Computed values

- NbSi2C3 (I-4m2): PBEsol formation energy 0.09 eV per atom
- PdGa2 (Fm-3m): PET-OMAD-S (machine-learned potential) longitudinal speed of sound in a polycrystal 4.067 km/s, transverse speed of sound in a polycrystal 1.568 km/s, elastic Debye temperature 205.4 K
- Sc2CuLiTe4 (I-42m): HSE06 calculated smallest direct gap 2.267 eV
- Cd4S3Te (Cm), -1.5% uniaxial strain along [100]: Stillinger-Weber (force field) lowest optical phonon at the zone centre (negative if imaginary) 75.06 cm⁻¹
- Mg3S2Se (R3m): r2SCAN density 2.507 g/cm³, mean distance to the nearest neighbour 2.470 Å, lattice constant a 4.082 Å, lattice constant c 29.75 Å, mean distance from the Mg site to its 4 nearest neighbours 2.494 Å
- BaSi2 (P6/mmm), +0.5% uniaxial strain along [11-20]: PBEsol (remark: without LO-TO splitting) highest zone-center phonon 437 cm⁻¹; vs experimental value: BaSi2 (orthorhombic, Pnma): highest zone-centre phonon = 486 cm⁻¹ (film, Raman microscopy)
- InCd2AgO4 (I-42m): PBEsol shear modulus (Hill average) 8.00 GPa, Young's modulus (Hill average) 23.38 GPa, elastic constant C11 108.5 GPa, elastic constant C12 103.9 GPa, elastic constant C13 96.40 GPa, elastic constant C33 104.0 GPa
- NaIrS2 (P63/mmc): PET-OMAD-S (machine-learned potential) elastic constant C44 15.13 GPa, Poisson's ratio (Hill average) 0.315
- Al3CoTi2 (R-3m), at 4 GPa: MS-PBEl density of states within about 0.2 eV of the Fermi level 0.850 states/eV per atom
- MgPt2Si2 (C2/m): r²SCAN+SOC formation energy -0.71 eV per atom
- SnHf3Se5Te3 (P3m1): MS2 density of states within about 0.4 eV of the Fermi level 0.218 states/eV per atom
- vacancy-ordered double perovskite HfCs2Br6 (Fm-3m), started as Fm-3m: r2SCAN static dielectric constant 6.4
- TiS3 (Cmcm), -1.5% biaxial strain in the (010) plane: r²SCAN+D3(BJ) volume 18.2 Å³ per atom; vs experimental value: unstrained TiS3 (P21/m): volume = 18.12 Å³/atom (293 K, diffraction)
- Ga3AlLa4 (Cm): vdW-DF3-opt1 density of states within about 0.2 eV of the Fermi level 1.053 states/eV per atom
- AlKCs2H6 (Fm-3m): PBEsol formation energy -0.29 eV per atom
- HgCs2Br3Cl (Cm): MACE-MPA-0 (machine-learned potential) (remark: without LO-TO splitting) highest zone-center phonon 261 cm⁻¹